DFT results

When Nb3Sb in Pm-3n (at 6 gigapascals) is calculated with DFT-LDA, the cell volume per atom is 17 Å3/atom. As measured, Nb3Sb (Pm-3n) at ambient pressure has a volume of 18.24 Å³/atom (diffraction).
We ran DFT (PBEsol) on B2 CaHg and found that its cell volume per atom is 26 Å3/atom.
We ran Stillinger-Weber (force field) on HgZn2S3 in I-4m2 and found that its cell volume per atom is 21 Å3/atom.
We ran DFT (PBEsol) on Ti2RuMo in P4/mmm and found that its cell volume per atom is 15 Å3/atom.
When rock-salt ScSe is calculated with DFT (PBEsol), the cell volume per atom is 20 Å3/atom. Measurements on it find a volume of 20.09 Å³/atom (diffraction).
When GaAlN2 in P3m1 (under biaxial strain of -2.4% in the (0001) plane) is calculated with PET-OMat-S (machine-learned potential), the cell volume per atom is 11 Å3/atom.
We ran DFT (PBE) on AlAg in P3m1 and found that its cell volume per atom is 17 Å3/atom. Experimentally, AlAg (R-3m) has a volume of 17.18 Å³/atom (diffraction).
When TiMoN2 in Imm2 (under biaxial strain of -1.6% in the (001) plane) is calculated with DFT (r2SCAN), the cell volume per atom is 10 Å3/atom.
We ran SCC-DFTB (tight binding) on Ag in Im-3m and found that its cell volume per atom is 19 Å3/atom. In experiments on Ag (Fm-3m), the volume is 17.06 Å³/atom (diffraction).
We ran DFT (PBEsol) on PtCu in Pmmn and found that its cell volume per atom is 13 Å3/atom.
When L12 TiPd3 is calculated with PW91, the cell volume per atom is 15 Å3/atom. Measurements on it find a volume of 13.94 Å³/atom (diffraction).
We ran PET-OMAD-S (machine-learned potential) on rutile ZnF2 in P42/mnm (+2% biaxial strain in the (001) plane) and found that its cell volume per atom is 12 Å3/atom. As measured, unstrained ZnF2 (P42/mnm) has a volume of 11.55 Å³/atom (diffraction).
We ran DFT (PBEsol) on face-centered cubic Al and found that its cell volume per atom is 16 Å3/atom. Experiment gives it a volume of 16.60 Å³/atom (diffraction).
When AlB2-type TiB2 in P6/mmm is calculated with DFT-LDA, the cell volume per atom is 8 Å3/atom. When it is measured, the volume is 8.59 Å³/atom (diffraction).
We ran DFT (PBEsol) on Ba in Fm-3m and found that its cell volume per atom is 58 Å3/atom. In experiments on Ba (Im-3m), the volume is 62.50 Å³/atom (5 K, diffraction).
When antifluorite Li2Te (under uniaxial strain of +2.4% in the [111] direction) is calculated with vdW-DF, the cell volume per atom is 25 Å3/atom. Measurements on unstrained Li2Te (Fm-3m) find a volume of 22.93 Å³/atom (diffraction).
When YGa2 in P6/mmm is calculated with DFT-LDA, the cell volume per atom is 20 Å3/atom. Measurements on YGa2 (P6/mmm) find a volume of 21.05 Å³/atom (diffraction).
We ran MACE-MPA-0 (machine-learned potential) on ZrWN in P3m1 and found that its cell volume per atom is 14 Å3/atom.
When AuSn2 in Fm-3m is calculated with DFT (r2SCAN), the cell volume per atom is 25 Å3/atom. Experiment gives AuSn2 (Pbca) a volume of 23.88 Å³/atom (diffraction).
We ran DFT (PBEsol) on GaAl3N4 in I-42m and found that its cell volume per atom is 11 Å3/atom.
We ran DFT (PBEsol) on SrGa4 in Fmmm and found that its cell volume per atom is 21 Å3/atom. When SrGa4 (I4/mmm) is measured, the volume is 21.19 Å³/atom (diffraction).
We ran DFT (PBEsol) on 3C-SiC in F-43m (at 4 gigapascals) and found that its cell volume per atom is 10 Å3/atom. In experiments on SiC (F-43m) at ambient pressure, the volume is 10.35 Å³/atom (diffraction).
When BN in F-43m (+1% biaxial strain in the (111) plane) is calculated with SevenNet-0 (machine-learned potential), the cell volume per atom is 6 Å3/atom. In the lab, unstrained BN (F-43m) shows a volume of 5.91 Å³/atom (diffraction).
We ran DFT (r2SCAN) on rock-salt AgI and found that its cell volume per atom is 29 Å3/atom. In the lab, AgI (P6mm) shows a volume of 34.45 Å³/atom (diffraction).